DFT results

[r2SCAN] Ru3Sc4Si, (110)-oriented slab, approximately 9 Å thick, indexed in the ordered unit cell, with Ni on the outermost Ru sites: workfunction = 3.93 eV
[HSE12] AgGaTe3Zn(010) in Cm, 6.5 Å slab: E_vac − E_VBM = 5.80 eV
[PBEsol] Ir2PdW in P-6m2, Au on the Pd site, 11.1% Au doping, +0.75% biaxial strain in the (0001) plane: density of states within about 0.4 eV of the Fermi energy = 0.715 states/eV per atom
[r2SCAN] IrLaO5 in C2/c, N on the O site (site 1 of 3), N doping level: 5%: density of states within about 0.4 eV of the Fermi energy = 0.409 states/eV per atom, spin polarization ratio near the Fermi energy = 34.18 %, total magnetic moment per cell = 4.991 Bohr magnetons, max. atomic spin moment ms = 0.556 Bohr magnetons
[r2SCAN] O9Ti5 in P-1, Co on the Ti site (site 5 of 6), on 1 of 10 sublattice sites: lattice parameter a = 5.597 angstrom, lattice parameter b = 7.090 angstrom, c lattice constant = 8.479 angstrom, mean dopant-site bond length (CN = 6) = 2.060 angstrom, relative change in volume per atom = -0.148 %
[r2SCAN] Cd2GeTe4 in I-42m: effective mass of electrons = 0.75 m_0
[PBEsol] Ir2ZnZr in Fm-3m: volume per atom = 15.4 Å^3/atom
[r2SCAN] EuGe2-type BaSi2: elastic stiffness constant C33 = 83.52 GPa, elastic stiffness constant C44 = 51.20 GPa, VRH Poisson's ratio = 0.195, longitudinal acoustic velocity (polycrystalline average) = 5.122 km s⁻¹, speed of sound (shear waves, polycrystal) = 3.153 km s⁻¹, ΘD (elastic) = 351.7 K [measured: BaSi2 (Pnma): longitudinal speed of sound = 4.1 km/s (measured sound velocity), Debye temperature = 260 K]
[r2SCAN] O4Pb3(100) in Pbam, 17.0 Å slab: E_vac − E_VBM = 6.24 eV
[PBEsol] Ag4Ba2Bi3Sb in C222, Ge on the Bi site (5-fold site), on 1 of 9 sublattice sites: lattice parameter a = 6.912 angstrom, lattice parameter b = 6.875 angstrom, c lattice constant = 11.48 angstrom, mean dopant-site bond length (CN = 5) = 2.589 angstrom, relative change in volume per atom = -1.891 %
[r2SCAN+rVV10] Pd3Se8 in R-3, neutral O interstitial, 44-atom cell, from the pure elements (remark: doubtful: it includes the strain energy of another functional's geometry): E_f = -0.21 eV
[r2SCAN] MgNSc3 in P1, O on the N site (site 2 of 2), on 1 of 6 sublattice sites: lattice parameter a = 3.218 angstrom, lattice parameter b = 5.586 angstrom, c lattice constant = 10.70 angstrom, mean dopant-site bond length (CN = 6) = 2.254 angstrom, relative change in volume per atom = -0.312 %
[TM] Ba2Au3 in R-3m: density of states within about 0.4 eV of the Fermi energy = 0.504 states/eV per atom
[r2SCAN] Co3AuSn2 in P-3m1, (10-10) surface, 11.2 Å film: average nearest-neighbor distance = 2.613 angstrom, height difference between the highest and lowest nuclei in the film = 10.35 angstrom, min. internuclear distance = 2.543 angstrom
[TASK] SnSe2, sheet: CBM depth below vacuum = 4.92 eV
[optPBE-vdW] Ti2CrIr in P4/mmm: density of states within about 0.4 eV of the Fermi energy = 0.801 states/eV per atom
[optB86b-vdW] Cu3Sn in P63/mmc: density of states within about 0.4 eV of the Fermi energy = 0.264 states/eV per atom
[PBEsol] Ga5InP6 in Pmm2, Zn on the Ga site (site 3 of 3), on 1 of 10 sublattice sites: energy of substitution = 0.88 eV
[HSE06] Ag3S6ScY2 in P31m: polycrystalline shear modulus in the Voigt-Reuss-Hill approximation = 21.06 GPa, VRH-averaged elastic modulus E = 56.94 GPa, energy of mixing ΔE_mix (reference states: YAgS2 and ScAgS2, both in space group P3m1) = 7.128 meV per atom, VRH Poisson's ratio = 0.352, longitudinal acoustic velocity (polycrystalline average) = 4.516 km s⁻¹, speed of sound (shear waves, polycrystal) = 2.161 km s⁻¹
[PBEsol] Au4Bi4O4S3Se in Imm2: volume per atom = 18.2 Å^3/atom
[r2SCAN] stannite CdCu2S4Sn, Si on the Cu site, on 1 of 8 sublattice sites: energy of substitution = 2.07 eV
[HSE06] Y6BSe3S2 in C2/m, (010) surface, 11.7 Å film (remark: doubtful: it includes the strain energy of another functional's geometry): γ_surf = 0.92 J/m2
[mBEEF] MnPt2Se6, neutral Se-on-Pt antisite in a sheet, 27-atom cell: total magnetic moment per cell = 9 Bohr magnetons, max. atomic spin moment ms = 3.411 Bohr magnetons
[HSE06] PdRhYZn(110) in F-43m, 9.1 Å slab: calculated electronic band gap = 0.00 eV
[HSE06] CoSiTi in P-62m, Hf on the Ti site, on 1 of 9 sublattice sites (remark: doubtful: it includes the strain energy of another functional's geometry): energy of substitution = 0.17 eV
[HSE06] As2BaIrNi(100) in I-4m2, 4.0 Å slab (remark: doubtful: it includes the strain energy of another functional's geometry): γ_surf = 0.69 J/m2
[rVV10] I6Mg2Mn in P-31m, two-dimensional structure, 1 layer thick: E_vac − E_VBM = 5.89 eV
[HSE06] FInMoO4 in C2/m, vanadium on the Mo site, on 1 of 4 sublattice sites: lattice parameter a = 9.199 angstrom, lattice parameter b = 7.059 angstrom, c lattice constant = 8.832 angstrom, mean dopant-site bond length (CN = 4) = 1.708 angstrom, relative change in volume per atom = 0.027 %
[PBEsol] GaNiRh2Sc4 in R-3m: bulk modulus = 125 GPa
[r2SCAN-L] Si2VZr2 in P4/mbm, neutral vacancy on the Zr sublattice, 30-site supercell: density of states within about 0.4 eV of the Fermi energy = 0.752 states/eV per atom
[SevenNet-l3i5 (machine-learned potential)] Co2In4Sc5 in Pbam: volume per atom = 20.0 Å^3/atom
[SevenNet-l3i5 (machine-learned potential)] vacancy-ordered double perovskite Cl6PtRb2, Cs on the Rb site, on 1 of 8 sublattice sites: energy of substitution = -0.10 eV